First-principles data

Formula	Space group	System	Functional	Remark	Result	experiment
Mo₃Co	Cmmm, #65	-	EAM (force field)	doubtful: it relaxed to a cell whose proportions differ from the given one's by over 8%	Hill shear modulus 84.08 GPa; Young's modulus (Voigt–Reuss–Hill average) 221.6 GPa; isotropic Poisson ratio (VRH) 0.318; speed of sound (longitudinal, polycrystalline) 5.695 km/s; speed of sound (shear waves, polycrystal) 2.944 km/s; ΘD (elastic) 399.3 K	-
La₃FeAl₂O₉	Cmmm, #65	-	MACE-MPA-0 (machine-learned potential)	-	Hill shear modulus 108.1 GPa; Young's modulus (Voigt–Reuss–Hill average) 270.2 GPa; isotropic Poisson ratio (VRH) 0.250; speed of sound (longitudinal, polycrystalline) 7.079 km/s; speed of sound (shear waves, polycrystal) 4.087 km/s; ΘD (elastic) 598.9 K	-
Rb₄ZrSe₄	P4̄3m, #215	-	DFT (PBEsol)	-	Hill shear modulus 7.50 GPa; Young's modulus (Voigt–Reuss–Hill average) 19.43 GPa; second-order elastic constant C11 30.23 GPa; second-order elastic constant C12 8.56 GPa; second-order elastic constant C44 5.84 GPa	-
AgI	Fm-3m	-	PBEsol+D3(BJ)	-	Hill shear modulus 16.41 GPa; Young's modulus (Voigt–Reuss–Hill average) 44.85 GPa; second-order elastic constant C11 96.26 GPa; second-order elastic constant C12 35.72 GPa; second-order elastic constant C44 10.62 GPa	AgI (β, P63mc): shear modulus = 4.4 GPa, Young's modulus = 12 GPa
SnH₂	I4/mmm, #139	-	SevenNet-l3i5 (machine-learned potential)	doubtful	Hill shear modulus 8.31 GPa; Young's modulus (Voigt–Reuss–Hill average) 23.77 GPa; isotropic Poisson ratio (VRH) 0.431; speed of sound (longitudinal, polycrystalline) 3.658 km/s; speed of sound (shear waves, polycrystal) 1.277 km/s; ΘD (elastic) 183.3 K	-
CoNi2Fe3	P3m1	-	PET-OMat-S (machine-learned potential)	-	Hill shear modulus 59.17 GPa; Young's modulus (Voigt–Reuss–Hill average) 160.1 GPa	-
MoFeB2	I41md	-	SevenNet-0 (machine-learned potential)	-	Hill shear modulus 56.23 GPa; Young's modulus (Voigt–Reuss–Hill average) 157.0 GPa; second-order elastic constant C11 333.6 GPa; second-order elastic constant C12 182.8 GPa; second-order elastic constant C13 230.7 GPa; second-order elastic constant C33 305.0 GPa	-
BaTiS₃ (barium titanium sulfide)	R3m, #160	-	DFT (PBEsol)	-	Hill shear modulus 34.78 GPa; Young's modulus (Voigt–Reuss–Hill average) 89.67 GPa; relative energy vs. the Amm2 polymorph -0.78 meV per atom; isotropic Poisson ratio (VRH) 0.289; speed of sound (longitudinal, polycrystalline) 5.236 km/s; speed of sound (shear waves, polycrystal) 2.851 km/s	-
Mo3InS3	P63/m	-	PET-OMAD-S (machine-learned potential)	-	Hill shear modulus 27.57 GPa; Young's modulus (Voigt–Reuss–Hill average) 66.91 GPa; second-order elastic constant C11 36.40 GPa; second-order elastic constant C12 7.47 GPa; second-order elastic constant C13 31.96 GPa; second-order elastic constant C33 290.8 GPa	-
Nb₃V₂N₅	I4/mmm, #139	-	PET-OMat-S (machine-learned potential)	-	Hill shear modulus 126.8 GPa; Young's modulus (Voigt–Reuss–Hill average) 330.5 GPa; second-order elastic constant C11 440.6 GPa; second-order elastic constant C12 271.9 GPa; second-order elastic constant C13 144.5 GPa; second-order elastic constant C33 517.6 GPa	-
Ge₃Hf₃N₈	P6̄, #174	-	MACE-MPA-0 (machine-learned potential)	-	Hill shear modulus 24.01 GPa; Young's modulus (Voigt–Reuss–Hill average) 66.65 GPa; second-order elastic constant C11 121.1 GPa; second-order elastic constant C12 89.25 GPa; second-order elastic constant C13 70.99 GPa; second-order elastic constant C33 199.8 GPa	-
Au₂Ag₃Zn₃	P4mm, #99	-	PET-MAD-S 1.6 (machine-learned potential)	-	Hill shear modulus 24.46 GPa; Young's modulus (Voigt–Reuss–Hill average) 67.51 GPa; second-order elastic constant C11 119.3 GPa; second-order elastic constant C12 80.33 GPa; second-order elastic constant C13 85.56 GPa; second-order elastic constant C33 103.3 GPa	-
open-framework silicon (Si24)	Cmcm, #63	-	AM05	-	Hill shear modulus 47.45 GPa; Young's modulus (Voigt–Reuss–Hill average) 119.2 GPa; isotropic Poisson ratio (VRH) 0.256; estimated Vickers hardness (empirical correlation) 7.165 GPa; speed of sound (longitudinal, polycrystalline) 8.226 km/s	Si (Fd-3m): shear modulus = 66.2 GPa, Young's modulus = 169 GPa (single crystal, bulk crystal), Poisson's ratio = 0.23 (substrate, approximate); Si (diamond structure, Fd-3m): longitudinal speed of sound = 8433 m/s; Si (diamond, Fd-3m): Knoop hardness = 1150 kgf/mm² (300 K)
In₃PAs₂	Pmm2, #25	-	DFT (PBEsol)	-	Hill shear modulus 27.65 GPa; Young's modulus (Voigt–Reuss–Hill average) 71.70 GPa; isotropic Poisson ratio (VRH) 0.297; estimated Vickers hardness (empirical correlation) 4.175 GPa; speed of sound (longitudinal, polycrystalline) 4.233 km/s; speed of sound (shear waves, polycrystal) 2.276 km/s	-
Mg2Cd2HgTe5	R3m	-	PET-MAD-S 1.6 (machine-learned potential)	-	Hill shear modulus 10.05 GPa; Young's modulus (Voigt–Reuss–Hill average) 27.64 GPa; second-order elastic constant C11 53.50 GPa; second-order elastic constant C12 29.88 GPa; second-order elastic constant C13 26.09 GPa; second-order elastic constant C33 59.17 GPa	-
Cd₆Se₅Te	R3, #146	-	bond-order (force field)	-	Hill shear modulus 14.28 GPa; Young's modulus (Voigt–Reuss–Hill average) 38.41 GPa; second-order elastic constant C11 61.05 GPa; second-order elastic constant C12 32.22 GPa; second-order elastic constant C13 28.23 GPa; second-order elastic constant C33 72.85 GPa	-
SrAl2PbO6	P4/mmm	-	MACE-MPA-0 (machine-learned potential)	-	Hill shear modulus 59.34 GPa; Young's modulus (Voigt–Reuss–Hill average) 154.3 GPa; second-order elastic constant C11 184.8 GPa; second-order elastic constant C12 108.0 GPa; second-order elastic constant C13 91.30 GPa; second-order elastic constant C33 209.7 GPa	-
ScInGa₂O₆	R3, #146	-	SevenNet-l3i5 (machine-learned potential)	-	Hill shear modulus 71.92 GPa; Young's modulus (Voigt–Reuss–Hill average) 190.2 GPa; second-order elastic constant C11 302.7 GPa; second-order elastic constant C12 150.8 GPa; second-order elastic constant C13 114.9 GPa; second-order elastic constant C33 253.6 GPa	-
SnSiO4	Cmmm	on the lattice of SnGeO4	DFT (PBE)	-	Hill shear modulus 79.23 GPa; Young's modulus (Voigt–Reuss–Hill average) 196.8 GPa	-
chalcopyrite cadmium tin phosphide	-	on the lattice of CdSnAs2	PET-OMat-S (machine-learned potential)	-	Hill shear modulus 25.32 GPa; Young's modulus (Voigt–Reuss–Hill average) 58.11 GPa; second-order elastic constant C11 51.34 GPa; second-order elastic constant C12 14.33 GPa; second-order elastic constant C13 16.01 GPa; second-order elastic constant C33 51.82 GPa	-
cubic barium stannate	-	-	DFT (PBE)	-	Hill shear modulus 88.59 GPa; Young's modulus (Voigt–Reuss–Hill average) 217.4 GPa; second-order elastic constant C11 249.9 GPa; second-order elastic constant C12 74.40 GPa; second-order elastic constant C44 89.17 GPa	shear modulus = 99.9 GPa (polycrystal, 95% dense, ultrasonic pulse-echo), Young's modulus = 244 GPa (ceramic, 298 K, 95% dense)
LuYO₃	P3m1, #156	-	DFT (PBEsol)	-	Hill shear modulus 50.19 GPa; Young's modulus (Voigt–Reuss–Hill average) 136.3 GPa; second-order elastic constant C11 272.4 GPa; second-order elastic constant C12 159.6 GPa; second-order elastic constant C13 106.2 GPa; second-order elastic constant C33 192.3 GPa	-
wurtzite aluminum nitride	-	-	PET-OMAD-S (machine-learned potential)	-	Hill shear modulus 117.0 GPa; Young's modulus (Voigt–Reuss–Hill average) 292.1 GPa; second-order elastic constant C11 370.1 GPa; second-order elastic constant C12 130.8 GPa; second-order elastic constant C13 93.81 GPa; second-order elastic constant C33 362.0 GPa	shear modulus = 130 GPa (polycrystal, ultrasonic), Young's modulus = 320 GPa (ceramic), C11 = 410 GPa, C12 = 149 GPa (wurtzite, 298 K), C13 = 99 GPa (wurtzite, 298 K), C33 = 389 GPa (wurtzite, 298 K)
PtNi3SiGe3	Pm	-	MACE-MPA-0 (machine-learned potential)	-	Hill shear modulus 52.72 GPa; Young's modulus (Voigt–Reuss–Hill average) 139.6 GPa; isotropic Poisson ratio (VRH) 0.324; speed of sound (longitudinal, polycrystalline) 4.731 km/s; speed of sound (shear waves, polycrystal) 2.413 km/s; ΘD (elastic) 332.8 K	-
LiScO₂ (lithium scandate)	P6̄m2, #187	-	MACE-MPA-0 (machine-learned potential)	-	Hill shear modulus 43.40 GPa; Young's modulus (Voigt–Reuss–Hill average) 115.0 GPa; isotropic Poisson ratio (VRH) 0.325; speed of sound (longitudinal, polycrystalline) 7.523 km/s; speed of sound (shear waves, polycrystal) 3.830 km/s; ΘD (elastic) 561.7 K	-
ScYAlN₃	P3m1, #156	-	DFT (PBEsol)	-	Hill shear modulus 122.8 GPa; Young's modulus (Voigt–Reuss–Hill average) 306.5 GPa; second-order elastic constant C11 372.0 GPa; second-order elastic constant C12 131.2 GPa; second-order elastic constant C13 97.90 GPa	-
MgHgZn₆S₈	P3m1, #156	-	PET-MAD-S 1.6 (machine-learned potential)	-	Hill shear modulus 27.23 GPa; Young's modulus (Voigt–Reuss–Hill average) 72.25 GPa; second-order elastic constant C11 106.8 GPa; second-order elastic constant C12 52.20 GPa; second-order elastic constant C13 43.75 GPa; second-order elastic constant C33 132.4 GPa	-
TiPdSi	F-43m	-	DFT (r2SCAN)	-	Hill shear modulus 63.66 GPa; Young's modulus (Voigt–Reuss–Hill average) 168.4 GPa; second-order elastic constant C11 209.9 GPa; second-order elastic constant C12 131.9 GPa; second-order elastic constant C44 88.41 GPa	-
GeZrN₂	P4/mmm, #123	-	PET-OMat-S (machine-learned potential)	-	Hill shear modulus 79.64 GPa; Young's modulus (Voigt–Reuss–Hill average) 208.1 GPa; second-order elastic constant C11 307.2 GPa; second-order elastic constant C12 115.8 GPa; second-order elastic constant C13 105.2 GPa; second-order elastic constant C33 346.2 GPa	-
antiperovskite Sc₃TlC	-	-	DFT (PBE)	-	Hill shear modulus 81.78 GPa; Young's modulus (Voigt–Reuss–Hill average) 191.7 GPa; second-order elastic constant C11 212.8 GPa; second-order elastic constant C12 39.89 GPa; second-order elastic constant C44 78.79 GPa; isotropic Poisson ratio (VRH) 0.172	-
HfSnS₄	P3m1, #156	-	PET-OMat-S+D3(BJ) (machine-learned potential)	-	Hill shear modulus 20.85 GPa; Young's modulus (Voigt–Reuss–Hill average) 52.75 GPa; second-order elastic constant C11 137.6 GPa; second-order elastic constant C12 36.47 GPa; second-order elastic constant C13 9.40 GPa; second-order elastic constant C33 34.12 GPa	-
Hf5Nb3C8	P4mm	-	SevenNet-l3i5 (machine-learned potential)	-	Hill shear modulus 169.1 GPa; Young's modulus (Voigt–Reuss–Hill average) 416.8 GPa; ΔE relative to the P4/mmm ordered structure (17% unlike pairs) -7.570 meV per atom	-